Simulation summary

DFT-r2SCAN gives Br substituting for Cl (site 1 of 2) in CaHCl2 [P-1] (1 in 20) a calculated widest band gap in the vicinity of the Fermi level of 6.164 eV and a calculated energy separation between the highest filled and lowest empty states of 6.164 eV. MS0 gives neutral Al on the Ga site (Al_Ga) (site 2 of 4) in Ga4Al2As5Sb [P1] (cell size N_atoms = 24) a calculated widest band gap in the vicinity of the Fermi level of 0.891 eV and a calculated energy separation between the highest filled and lowest empty states of 0.891 eV. r2SCAN+D3(BJ) predicts that N substituting for O in BaP2O4H4 [Ccce] (1 in 16) has a calculated widest band gap in the vicinity of the Fermi level of 3.391 eV and a calculated energy separation between the highest filled and lowest empty states of 1.458 eV. DFT-HSE06 gives Br substituting for Se (next to 1 Mo and 2 Re) in a sheet of TaMoReSe6 (1 in 18) a calculated widest band gap in the vicinity of the Fermi level of 0.925 eV, a calculated energy separation between the highest filled and lowest empty states of 0.925 eV, a total spin moment per cell of 1 μB and a maximum site-projected spin moment of 0.426 μB. GW (G0W0 from HSE06) predicts that substitutional Ag on the Cu site (Ag_Cu) in orthorhombic Cu2ZnSiSe4 (1 out of 8) has a calculated widest band gap in the vicinity of the Fermi level of 1.634 eV and a calculated energy separation between the highest filled and lowest empty states of 1.634 eV. Experimentally, undoped Cu2ZnSiSe4 (wurtz-stannite, Pmn21) has a band gap of 2.2 eV (indirect, E parallel to c, extrapolated to 0 K). SOGGA predicts that substitutional Br on the S site (Br_S) (3-fold site) in Bi4As2S3 [P-3m1] (1 out of 12) has a calculated widest band gap in the vicinity of the Fermi level of 0.431 eV and a calculated energy separation between the highest filled and lowest empty states of 0.000 eV. DFT-HSE06 predicts that SrRh2P2 [P3221] has a calculated widest band gap in the vicinity of the Fermi level of 0.444 eV and a calculated energy separation between the highest filled and lowest empty states of 0.444 eV. r2SCAN+D3(BJ) predicts that neutral interstitial In (In_i) in InGa7Te2Se6 [P3m1] (cell size N_atoms = 48) has a calculated widest band gap in the vicinity of the Fermi level of 0.379 eV and a calculated energy separation between the highest filled and lowest empty states of 0.000 eV. DFT-HSE06 predicts that substitutional As on the N site (As_N) (5-fold site) in low-pressure Mg3BN3 (1 out of 24) (remark: doubtful: the cell isn't fully relaxed) has a calculated widest band gap in the vicinity of the Fermi level of 1.241 eV and a calculated energy separation between the highest filled and lowest empty states of 1.241 eV. N12-SX gives a neutral K vacancy (9-fold site) in K6CdTe4 [P63mc] (44-atom cell) a calculated widest band gap in the vicinity of the Fermi level of 2.298 eV, a total spin moment per cell of 1 μB and a maximum site-projected spin moment of 0.111 μB. Experimentally, undoped K6CdTe4 (P63mc) has a band gap of 2.51 eV (powder, optical). DFT-HSE06 gives Nb substituting for In in wurtzite InP [P63mc] (1 in 18) a calculated widest band gap in the vicinity of the Fermi level of 0.982 eV, a calculated energy separation between the highest filled and lowest empty states of 0.982 eV, a total spin moment per cell of 2 μB and a maximum site-projected spin moment of 1.243 μB. Experiment gives InP (P63mc) a band gap of 1.42 eV (nanostructure, 300 K, photoluminescence). DFT-HSE06 gives a neutral Bi vacancy (V_Bi) (site 1 of 2) in Bi2Se3 [P21/m] (cell size N_atoms = 40) a calculated widest band gap in the vicinity of the Fermi level of 1.387 eV and a calculated energy separation between the highest filled and lowest empty states of 0.000 eV. In the lab, undoped Bi2Se3 (tetradymite, R-3m) shows a band gap of 0.27 eV (298 K). r2SCAN0 predicts that Ca2Ti3O8 [C2/m] has a calculated widest band gap in the vicinity of the Fermi level of 5.582 eV and a calculated energy separation between the highest filled and lowest empty states of 5.582 eV. r2SCAN+D3(BJ) gives a neutral O vacancy (V_O) (site 3 of 3) in KTaO3 [Cmmm] (cell size N_atoms = 30) (remark: doubtful: the moment doesn't fit the electron count, so bands are partly filled on this k-mesh) a calculated widest band gap in the vicinity of the Fermi level of 2.641 eV and a calculated energy separation between the highest filled and lowest empty states of 0.000 eV. In the lab, undoped KTaO3 (perovskite, Pm-3m) shows a band gap of 3.5 eV (approximate). DFT-PBEsol gives neutral S on the Cu site (S_Cu) in Sr2Cu2SSeF2 [P4mm] (cell size N_atoms = 32) (remark: doubtful: the moment doesn't fit the electron count, so bands are partly filled on this k-mesh) a calculated widest band gap in the vicinity of the Fermi level of 1.392 eV and a calculated energy separation between the highest filled and lowest empty states of 0.000 eV. DFT-HSE06 gives Ga5AlAs2Sb4 [Pm] a calculated widest band gap in the vicinity of the Fermi level of 0.606 eV and a calculated energy separation between the highest filled and lowest empty states of 0.606 eV. B1WC gives a neutral Ge vacancy (V_Ge) (site 1 of 2) in 4H-GeC [P63mc] (cell size N_atoms = 32) a calculated widest band gap in the vicinity of the Fermi level of 0.865 eV and a calculated energy separation between the highest filled and lowest empty states of 0.000 eV. mBEEF predicts that substitutional Rh on the Y site (Rh_Y) in YVO4 [I41/amd] (1 out of 6) has a calculated widest band gap in the vicinity of the Fermi level of 1.294 eV and a calculated energy separation between the highest filled and lowest empty states of 1.294 eV. Measurements on undoped YVO4 (I41/amd) find a band gap of 3.7 eV (host lattice of activated phosphor). DFT-HSE06 gives Sn2ZrF8 [C2/m] a calculated widest band gap in the vicinity of the Fermi level of 4.962 eV and a calculated energy separation between the highest filled and lowest empty states of 4.962 eV. HSE06+D3(BJ) gives a neutral At vacancy (V_At) in AlSeAt [C2/m] (cell size N_atoms = 36) a calculated widest band gap in the vicinity of the Fermi level of 1.660 eV, a calculated energy separation between the highest filled and lowest empty states of 1.660 eV, a total spin moment per cell of 1 μB and a maximum site-projected spin moment of 0.223 μB. GW (G0W0 from r2SCAN) predicts that CsVP2S7 [C2] has a calculated widest band gap in the vicinity of the Fermi level of 1.777 eV and a calculated energy separation between the highest filled and lowest empty states of 1.777 eV. rSCAN predicts that SrPdBi2O6 [R3] has a calculated widest band gap in the vicinity of the Fermi level of 1.236 eV and a calculated energy separation between the highest filled and lowest empty states of 1.236 eV. PBEsol+D3 predicts that Ag substituting for Mg in MgZn2S2Se [Cm] (1 in 6) (remark: doubtful: the moment doesn't fit the electron count, so bands are partly filled on this k-mesh) has a calculated widest band gap in the vicinity of the Fermi level of 1.922 eV and a calculated energy separation between the highest filled and lowest empty states of 0.000 eV. DFT-HSE06 gives hexagonal La2O2S [P-3m1] (under +3% of biaxial strain in the (0001) plane) a calculated widest band gap in the vicinity of the Fermi level of 4.242 eV and a calculated energy separation between the highest filled and lowest empty states of 4.242 eV.